## karrooite (magnesium dititanate)
r2SCAN results
electron-phonon contribution to the band gap temperature coefficient at 300 K (fixed lattice): -0.37 meV/K
zero-point vibrational correction to the bandgap without lattice expansion: -529 meV
constant-volume vibrational band-gap renormalisation at 300 K: -572 meV

## GaVO$_4$ (gallium vanadate) in Cmcm, No. 63
r2SCAN results
rms displacement of O along the a axis at 298 K: 0.081 Å
rms displacement of O along the b axis at 298 K: 0.080 Å
rms displacement of O along c at 298 K: 0.080 Å

## Rb$_2$AgVS$_4$ in Fddd, No. 70
r2SCAN+rVV10 results
volume per atom: 27.4 Å³ per atom
measured: volume = 28.16 Å³/atom (diffraction)

## cubic barium bismuthate in Fm$\bar{3}$m, No. 225
r2SCAN results
remark: has imaginary modes; without LO-TO splitting
highest optical phonon frequency at Γ: 530 1/cm
measured: BaBiO3 (monoclinic distorted perovskite, C2/m): highest zone-centre phonon = 570 cm⁻¹ (Raman scattering)